Simulation summary

Ni (nickel) (Pm3̄n)
functional: rSCAN
average volume per atom: 10.7 Å³ per atom
measured: Ni (Fm-3m): volume = 10.94 Å³/atom (293 K, diffraction)

NaCuBi2O2S2 (P-4m2)
functional: rev-vdW-DF2
heat of formation: -0.92 eV/atom

Au₈Ni (I4/mmm), uniaxial [100] strain of +1%
functional: DFT-PBEsol
D(E) averaged from about 0.2 eV below to about 0.2 eV above EF: 0.401 states/eV per atom
strain energy: 0.296 meV/atom
σ (uniaxial, tension positive): 0.634 GPa

Li₄S₄Zr (I4̄2m)
functional: OFR2
average volume per atom: 21.3 Å³ per atom

ZnSiO3 (Ibam), +1% uniaxial strain along [001]
functional: DD-r2SCANH
theoretical Eg: 7.72 eV

CO2 (R-3m)
functional: r2SCAN+D3(BJ)
effective mass of electrons: 0.80 m_e

Al₂RuSr (Cmcm)
functional: MACE-MPA-0 (machine-learned potential)
lowest zone-center optical phonon frequency (negative if imaginary): 60.63 cm⁻¹

AgCuF₂Pb₂S₂ (P4̄m2)
functional: B1WC
theoretical lowest direct band-gap energy E_dir: 2.595 eV
optical transition energy (median): 5.793 eV

Bi₃Li₄SbSr₄ (I4mm), uniaxial [100] strain of +1.5%
functional: BLYP+D3(BJ)
reciprocal of the direction-averaged inverse hole effective mass: 0.203 m_e

Ge₂HfN₈Si₃ (Cc)
functional: GAM
direction-averaged optical dielectric constant: 4.758
direction-averaged n(0): 2.181

InSeTl (C2/m)
functional: DFT-HSE06
theoretical Eg: 0.00 eV

AsCeORu (P4/nmm)
functional: DFT-r2SCAN
shear sound speed (polycrystalline): 2.657 km s⁻¹
Debye temperature from elastic constants: 341.2 K

La₄Zn₃ (R3̄)
functional: HISS
D(E) averaged from about 0.4 eV below to about 0.4 eV above EF: 0.915 states/eV per atom

Co3CuInBi (P3m1)
functional: vdW-DF-cx
average volume per atom: 14.5 Å³ per atom

FeSi-type AlPt, uniaxial [110] strain of +0.5%
functional: HSEsol
theoretical Eg: 0.00 eV
measured: unstrained AlPt (P213): band gap = 0 eV (a metal, no gap)

C₂Li₂N₂SeTe (P3m1)
functional: AM05
theoretical lowest direct band-gap energy E_dir: 3.350 eV

Ba₂O₆RuSr (R3̄)
functional: MACE-MPA-0 (machine-learned potential)
lowest zone-center optical phonon frequency (negative if imaginary): 48.29 cm⁻¹

CCrN₂Nb₂ (I4/mmm)
functional: PET-OMat-S (machine-learned potential)
average volume per atom: 10.7 Å³ per atom

Al₉Cu₄NiRu₂ (P4mm)
functional: DFT-PBEsol
remark: without LO-TO splitting
maximum zone-center phonon frequency (no LO-TO splitting): 379 cm⁻¹

CdLaNi (P6̄2m)
functional: MACE-MPA-0 (machine-learned potential)
G_VRH: 21.95 GPa
VRH Young's modulus: 58.48 GPa
C11: 79.64 GPa
C12: 42.25 GPa
C13: 50.47 GPa
C33: 77.63 GPa

LiNbO3-type ZnSnO3 (R3c)
functional: PBEsol+D3(BJ)
remark: doubtful
reciprocal of the direction-averaged inverse hole effective mass: 2.633 m_e

CaGe₂PdRh (I4̄m2)
functional: DFT-HSE06
lowest zone-center optical phonon frequency (negative if imaginary): 126.2 cm⁻¹

BrF₂I₃Rb₂ (I4mm), with the lattice vectors of Cs₂I₃BrF₂
functional: HISS
theoretical lowest direct band-gap energy E_dir: 3.075 eV

Au₅CdP (P4/mmm)
functional: DFT-r2SCAN
average volume per atom: 18.2 Å³ per atom

HgPb₂S₅Sn₂ (Cm), under biaxial strain of +0.5% in the (001) plane
functional: HSEsol
theoretical lowest direct band-gap energy E_dir: 0.983 eV

Cu₂FePd₄Pt₂ (Imm2)
functional: mBEEF
D(E) averaged from about 0.2 eV below to about 0.2 eV above EF: 0.579 states/eV per atom
spin polarization P close to the Fermi level: -15.49 %
largest atomic spin magnetic moment: 3.479 Bohr magnetons

V2Ir3Zn (P4/mmm)
functional: optB88-vdW
remark: doubtful: it includes the strain energy of another functional's geometry
heat of formation: -0.51 eV/atom

alpha-molybdenum diboride (P6/mmm), uniaxial [11̄00] strain of +0.5%
functional: DFT-r2SCAN
length of lattice vector a: 3.028 Å
lattice parameter c: 3.314 Å
density: 7.435 g/cm^3
average nearest-neighbor distance ⟨dNN⟩: 1.965 Å
minimum first-shell coordination distance d_min of B: 1.745 Å
distance from boron to the furthest atom in its first coordination sphere: 1.749 Å
measured: unstrained MoB2 (AlB2 (C32) type, P6/mmm): a = 3.05 Å (boron-deficient, near 70 at.% B, X-ray diffraction); unstrained MoB2 (hexagonal, P6/mmm): density = 7.8 g/cm³

Ba4AsCl5 (Immm)
functional: DFT (LDA)
remark: doubtful: it includes the strain energy of another functional's geometry
heat of formation: -2.35 eV/atom

Al₄AuCuSc₆ (I4/mmm)
functional: DFT (LDA)
D(E) averaged from about 0.4 eV below to about 0.4 eV above EF: 0.741 states/eV per atom

C₁₈H₁₀Cl₂N₂O₄ (P2₁/c)
functional: r2SCAN+D3(BJ)
length of lattice vector a: 12.05 Å
lattice parameter c: 17.45 Å
density: 1.798 g/cm^3
average nearest-neighbor distance ⟨dNN⟩: 1.201 Å
angle β between the conventional lattice vectors a and c: 114.1 °
minimum first-shell coordination distance d_min of N: 1.085 Å

CrO₈RbS₂ (P3̄), applied [0001]–[11̄00] shear of +3.6%
functional: DFT-HSE06
largest atomic spin magnetic moment: 2.849 Bohr magnetons
strain energy: 1.152 meV/atom
shearing stress: 0.700 GPa